* rhombohedral Rb2Ni3MnF12 [R-3m]: PBE+U total magnetic moment per atom 0.50 μB per atom
* Pb4MnS2Te3 [C2/m], +3% biaxial strain in the (001) plane, other dimensions held: DFT-PBEsol ⟨d_NN⟩ 2.800 Å, minimum first-shell coordination distance d_min of Mn 2.537 Å, longest Mn–neighbour distance in the first coordination sphere 3.163 Å
* orthorhombic NbPF [Cmmm], -2.4% uniaxial strain along [010]: DFT-PBEsol cell volume per atom 15.7 Å3/atom
* tetragonal MgSn3O4 [P4mm], at 2 GPa: DFT (LDA) theoretical bandgap 0.67 eV
* rhombohedral InGaO3 [R3c], +3% biaxial strain in the (0001) plane, other dimensions held: MACE-MPA-0 (machine-learned potential) E_strained − E_unstrained 25.96 meV atom⁻¹, average in-plane normal stress (+ tensile, − compressive) 11.30 GPa
* monoclinic hafnium dioxide [P2_1/c]: DFT-PBEsol theoretical E_g^dir 4.039 eV; vs lab value: smallest direct gap 5.61 eV (monoclinic, powder, 300 K, diffuse reflectance)
* orthorhombic NbMoO5 [Amm2], at 8 GPa: DFT-PBE unit-cell parameter a 3.780 Å, b-axis length 3.819 Å, c-axis lattice parameter 12.80 Å, theoretical density 4.831 g/cm3, ⟨d_NN⟩ 1.888 Å, minimum first-shell coordination distance d_min of O 1.811 Å
* Ga6PAs5 [Cm], -2.25% biaxial strain in the (001) plane: MACE-MPA-0+D3(BJ) (machine-learned potential) cell volume per atom 21.7 Å3/atom